How well do first-principles methods describe C6H16Cl2N12O (Cmc21)?

Volume: calculated: r²SCAN+rVV10 9.24 Å³/atom; r²SCAN+D4 9.38 Å³/atom | expt.: 9.78 Å³/atom (210 K, diffraction)